Computed values

* PaHfTc2(210) surface in No. 225: r2SCAN+rVV10 work function 3.6 eV
* Ac2AsO2 in No. 64: GGA-PBEsol magnetic moment per atom 0.0 Bohr magnetons per atom
* tetradymite-type Bi2Te2Se: HSE calculated VBM–CBM gap 0.8 eV [expt.: band gap = 0.29 eV (maximum of Bi2Te3-Bi2Se3 solid solutions, near this composition)]
* ZrO2: monoclinic ZrO2 with 2 C and 1 Y added, and 1 Zr removed, in charge state −1, structure 319a53: r²SCAN ΔE vs. initial structure -4.15 eV
* BaSnF4 in P4/nmm, element: F, temperature: 800, vacancies: 0: PET-MAD corrected by r2SCAN+rVV10, by classical dynamics log10 tracer self-diffusion coefficient of fluorine at 800 K with no defects introduced (DFT-corrected force-field MD, value or upper bound) -5.88 cm²/s, log₁₀ σ_F (ionic, 800 K, perfect crystal, value or upper limit) -0.61 log₁₀ of S/cm, activation energy for F diffusion in the perfect crystal from MD with a DFT-corrected potential 0.53 eV
* ScMg2 in No. 164: r²SCAN (remark: the magnetic order is undecided) magnetic moment per atom 0.2 Bohr magnetons per atom
* CaRu2Si2(001) surface in No. 139: r²SCAN work function 2.2 eV
* Sc2Ni2SnSb in No. 115: r²SCAN heat of formation -0.8 eV/atom
* ReSbO6 in R-3: r2SCAN+rVV10 average volume per atom 12 A^3/atom
* Pb2BiF7 in No. 44: r²SCAN magnetic moment per atom 0.0 Bohr magnetons per atom
* CsMoO3(OH) in P21/c: r²SCAN ε_∞ (r2SCAN) 2.67
* Y2CF2 in No. 164: HSE calculated VBM–CBM gap 1.9 eV
* Hf2Bi in C2/m: r2SCAN+rVV10 heat of formation -0.2 eV/atom
* Zr2PdH2 in No. 139: GGA-PBE magnetic moment per atom 0.0 Bohr magnetons per atom
* FeSi2 in No. 12: r²SCAN average volume per atom 12 A^3/atom [expt.: FeSi2 (P4/mmm): volume = 12.47 Å³/atom (diffraction)]
* SiC: 4H-SiC with 2 N and 1 Si added, structure 20e8f4: PBEsol ΔE vs. initial structure -4.43 eV
* BaZnSi in No. 194: r²SCAN magnetic moment per atom 0.0 Bohr magnetons per atom
* LuRu2 in No. 227: r²SCAN average volume per atom 17 A^3/atom
* Cs2ThCl6 in Fm-3m: PBE0 E_g^PBE0 7.15 eV
* Y2CI2 in No. 164: HSE magnetic moment per atom 0.0 Bohr magnetons per atom
* Nb2In5 in No. 127, spin-paired calculation: r2SCAN+rVV10 density ρ 8.43 g cm⁻³, crystal binding energy relative to isolated atoms 3.97 eV/atom, density of states at the Fermi level 0.457 per eV per atom
* NdMgNi4 in F-43m: r²SCAN average volume per atom 14 A^3/atom
* 2 µm thick silicon with 1 × 10¹⁵ cm⁻³ background doping and Te–Ga centers: PBE plus HSE06's difference at one k-point, with HSE06 band edges first defect level above the valence band maximum 1.00 eV, E_CBM − E(last level) 0.154 eV
* AcZrTa5W3(001) surface in No. 129: r²SCAN specific surface energy 0.5 J/m2